Computed values

BEEF-vdW run on MgLa2Pt3Sn4 (space group P-4m2), neutral V(Pt) center (4-fold site), supercell size: 30 atoms finished: electronic DOS in a window of about ±0.4 eV centered on the Fermi energy = 0.441 states/eV per atom
HSE06 run on Zr7TaAu2C4As2 (space group P3m1), middle pair finished: electronic DOS in a window of about ±0.4 eV centered on the Fermi energy = 0.402 states/eV per atom
r²SCAN+SOC run on Sc4C2SSe(11-20) (space group P-6m2), t_film = 6.9 Å (remark: doubtful: it includes the strain energy of another functional's geometry) finished: surface energy γ = 1.56 J m-2
SCAN+rVV10 run on ordered AlP0.25As0.75 (space group P3m1) finished: hole effective mass (harmonic mean over directions) = 0.341 m₀
HISS run on KCO2H (space group Cmcm), (100) surface, 5.8 Å film (remark: doubtful: it includes the strain energy of another functional's geometry) finished: surface energy γ = 0.26 J m-2
r²SCAN+D3(BJ)-ATM run on Sc2O (space group I41/amd), (100) surface, 10.9 Å film finished: surface energy γ = 1.46 J m-2
r2SCAN run on CuAl2-type FeGe2 finished: electronic DOS in a window of about ±0.4 eV centered on the Fermi energy = 0.404 states/eV per atom, degree of spin polarisation around E_F = -5.14 %, largest atomic spin magnetic moment = 1.993 Bohr magnetons; vs experiment: ordered moment 1.2 μB (for Fe)
PET-OMat-S (machine-learned potential) run on Zn3SSe2 (space group Cc), (010) surface, 17.6 Å film finished: surface energy γ = 0.35 J m-2
r²SCAN+rVV10 run on HfSn2PtSe8 (space group Cm), sheet, 1-layer-thick film finished: CBM depth below vacuum = 4.88 eV
HSE06 run on Mg2ScSn3(010) (space group Cmmm), t_film = 21.4 Å (remark: doubtful: it includes the strain energy of another functional's geometry) finished: surface energy γ = 0.47 J m-2
HSE06 run on ScCuIn (space group P-62m), (10-10) surface, 19.0 Å film (remark: doubtful: it includes the strain energy of another functional's geometry) finished: surface energy γ = 1.49 J m-2
HISS run on Sc5Ga2Te (space group Fmmm), neutral V(Ga) center, supercell size: 32 atoms finished: electronic DOS in a window of about ±0.4 eV centered on the Fermi energy = 0.767 states/eV per atom
HSE06 run on GaAlAsSb(11-20) (space group R3m), t_film = 8.4 Å finished: valence band maximum below the vacuum level = 5.29 eV
PET-OMat-S (machine-learned potential) run on K2PtTe2 (space group C2/m), Cl(Te) center, site fraction 1/14 finished: energy of substitution = -0.19 eV
HSE06 run on LuZn2(110) (space group Imma), t_film = 7.3 Å finished: work function φ = 3.40 eV
MACE-MPA-0 (machine-learned potential) run on ordered Ge3.5Si2.5C (space group R3m) finished: G_VRH = 37.59 GPa, Young's modulus (Voigt–Reuss–Hill average) = 97.66 GPa, c11 = 127.2 GPa, c12 = 52.73 GPa, c13 = 50.87 GPa, c33 = 170.5 GPa
r²SCAN+rVV10 run on MgZrPtPd (space group F-43m), neutral Pd(Zr) center, 32 atoms per supercell, pure elements as reference finished: formation energy E_f = 1.37 eV
PET-OMAD-S (machine-learned potential) run on W2Pt3Pd (space group Pmm2) finished: volume per atom = 14.9 A^3/atom
rVV10 run on LuOBr (space group R-3m), sheet, 1 layer finished: computed smallest valence-to-conduction band gap at the same k-point = 3.797 eV
LDA run on Hg7SeTe6 (space group Cm), neutral V(Hg) center (site 3 of 7), 42 atoms per supercell, pure elements as reference (remark: doubtful: it includes the strain energy of another functional's geometry) finished: formation energy E_f = 1.79 eV
HSE06 run on BaMnP2S8 (space group P-3), Si(P) center, site fraction 1/6 (remark: doubtful: the result may have an error that comes from the set-up or the analysis) finished: computed largest spacing between adjacent energy levels near the Fermi level = 0.766 eV
PBEsol run on MgSc6Cu5 (space group Cmmm) finished: enthalpy of formation = -0.20 eV/atom
TASK run on ordered BeS0.5Se0.5 (space group P-4m2), As(S) center, site fraction 1/16 finished: net spin magnetic moment per cell = 1 Bohr magnetons, largest atomic spin magnetic moment = 0.262 Bohr magnetons
r2SCAN run on Sc4GaGeC2 (space group P-6m2), (11-20) surface, 8.2 Å film finished: computed energy band gap = 0.00 eV
AM05 run on Heusler MnCo2Ge finished: electronic DOS in a window of about ±0.4 eV centered on the Fermi energy = 0.454 states/eV per atom, degree of spin polarisation around E_F = 49.48 %, largest atomic spin magnetic moment = 2.924 Bohr magnetons; vs experiment: ordered moment 3.61 μB (for Mn, spin moment, neutron scattering)
PBEsol run on V6AlFeN2 (space group Amm2) finished: enthalpy of formation = -0.69 eV/atom
r²SCANh run on LaCuHf2N4 (space group Cmcm) finished: computed largest spacing between adjacent energy levels near the Fermi level = 1.022 eV, computed gap between the highest occupied and lowest unoccupied levels = 1.022 eV
PBEsol run on Pd2CoNi3Sn8 (space group P1) finished: electronic DOS in a window of about ±0.4 eV centered on the Fermi energy = 0.473 states/eV per atom, G_VRH = 48.09 GPa, Young's modulus (Voigt–Reuss–Hill average) = 126.7 GPa, maximum phonon frequency at Γ (simulation cell) = 224.8 cm⁻¹, enthalpy of mixing ΔH_mix from the C2/m end members PdNi2Sn4 and PdCo2Sn4 = 0.010 meV atom⁻¹, Poisson's ratio (Voigt–Reuss–Hill average) = 0.317
HSE12 run on Cs2CaCd2S4(010) (space group C2/m), t_film = 8.4 Å finished: valence band maximum below the vacuum level = 4.96 eV
r2SCAN run on Ta2W6NbMo (space group Amm2) finished: electronic DOS in a window of about ±0.4 eV centered on the Fermi energy = 0.458 states/eV per atom, G_VRH = 117.6 GPa, Young's modulus (Voigt–Reuss–Hill average) = 308.9 GPa, enthalpy of mixing ΔH_mix from the Fmm2 end members TaW3Mo and TaW3Nb = -17.20 meV atom⁻¹, Poisson's ratio (Voigt–Reuss–Hill average) = 0.313, longitudinal sound speed in the polycrystalline material = 5.078 km/s
r²SCAN+D3(BJ) run on Hf3S5Te (space group P31m), neutral Te(S) center (site 1 of 2), 27 atoms per supercell, pure elements as reference finished: formation energy E_f = 1.52 eV
r²SCAN+D3(BJ) run on W3VS5Se3 (space group P3m1), neutral v(W) center (site 2 of 3), supercell size: 36 atoms finished: avg. 1NN radial relaxation around the defect (+ outward, − inward) = 0.031 Å, max. displacement of host atoms = 0.321 Å